Calculated properties

* SbTe in P-3m1, metal: Li, role: anode: r2SCAN+rVV10 mean voltage with Li down to 0.05 V 1.25 V, capacity for Li down to 0.05 V 537 mAh/g, change of volume with Li down to 0.05 V 126 %
* Al2Ti5N3 in R-3m: DFT (r2SCAN) density 4.51 g/cm³, energy above competing phases 9 meV/atom, cohesive energy 5.92 eV/atom, states at Fermi level 0.53 per eV per atom
* TaAl2 in I41/amd: DFT (r2SCAN) formation energy -0.3 eV per atom
* (112) Pr2ZnBi4 surface in P-4m2: r2SCAN+rVV10 work function 4.2 eV
* Sc5Ru4Au in P4/mmm: DFT-PBEsol shear modulus 61 GPa, Young's modulus 160 GPa
* ilmenite-type nickel titanium oxide, neutral O vacancy defect (Vac_O): DFT (r2SCAN) change of the net moment by a vacancy 0.00 μB
* beta-Tl3VO4 in Imm2: hybrid DFT (HSE06) formation energy -1.5 eV per atom
* Cu2TiTe3 in C2/m: r2SCAN+rVV10 surface energy of the lowest termination of the easiest face 0.29 J/m²
* AlWCl8 in Cmcm: DFT (r2SCAN) volume 29 Å³ per atom
* BaCd2 in Imma: r2SCAN+rVV10 volume 31 Å³ per atom
* Sr4Ta3O10 in I4/mmm: r2SCAN+rVV10 formation energy -3.2 eV per atom
* (11-20) ordered UGa0.5Al1.5 surface in R-3m: DFT (r2SCAN) work function 3.9 eV
* (10-12) Ni2HfSb surface in P63/mmc, NSP calculation: r2SCAN+rVV10 work function 4.1 eV
* (001) Mg2P2Se6 surface in C2/m: r2SCAN+rVV10 surface energy 0.1 J/m²
* InRe4C14O14I3 in P-1, H interstitial defect (H_i): r2SCAN+rVV10, against HSE06's band edges defect's donor level, below the conduction-band bottom 1.78 eV, defect's acceptor level, above the valence-band top 1.11 eV, defect's deepest level, from the nearer band edge 1.11 eV, formation energy of interstitial H⁺ at the valence-band top 1.11 eV
* Al35GeAs18P18 in Pm: r2SCANh net magnetic moment 0.0 μB per atom
* Mg3TeSe2 in Cc: G₀W₀@r2SCAN calculated excess of the least direct gap over the band gap by G0W0, before the exciton 0.01 eV
* TlGe3SbTe5 in Cm: hybrid DFT (HSE06) calculated band gap 0.6 eV
* PbSe in Cmcm: r2SCAN+rVV10 volume 28 Å³ per atom [lab value: PbSe (Fm-3m): volume 28.67 Å³/atom (298 K, diffraction)]
* InV2O5 in Cmcm: r2SCAN+U (remark: the magnetic order is undecided) net magnetic moment 0.4 μB per atom
* Pd5PbSi in P4/mmm: DFT (r2SCAN) density 11.27 g/cm³, energy above competing phases -22 meV/atom, cohesive energy 4.50 eV/atom, states at Fermi level 0.15 per eV per atom
* (20-1) LaCu3Si2 surface in C2/m: DFT (r2SCAN) work function 3.9 eV
* Ca2YSbO6 in R-3: DFT (r2SCAN) bulk modulus 142 GPa
* weberite-type La3TaO7, H interstitial defect (H_i): the study of a defect (r2SCAN, against HSE06's band edges) defect's formation energy in mid-gap, under the growth that favours it 0.41 eV
* TiV in P21/m: DFT (r2SCAN) shear modulus 40 GPa, Young's modulus 107 GPa
* Ta3Ga in P42/n: DFT (r2SCAN) density 14.65 g/cm³, energy above competing phases 46 meV/atom, cohesive energy 6.86 eV/atom, states at Fermi level 0.66 per eV per atom
* LaHg2Bi in P4/mmm: r2SCAN+rVV10 volume 28 Å³ per atom
* KTlZrS3 in P21/m: r2SCAN+rVV10 bulk modulus 41 GPa
* (21-31) ordered SnSe0.75S0.25 surface in R3m: DFT (r2SCAN) surface energy 0.2 J/m²
* Nb5Ir7 in Pmm2, (010) surface: DFT (r2SCAN) surface energy 2.3 J/m²
* (110) Pd2AgBi surface in Fm-3m: RPBE adsorption energy of OH by RPBE 0.75 eV, adsorption energy of OOH by RPBE 4.05 eV, adsorption energy of OH less that of OOH by RPBE -3.31 eV
* AgZnGaS3 in I-42d: DFT (r2SCAN) density 4.51 g/cm³, energy above competing phases 17 meV/atom, cohesive energy 3.39 eV/atom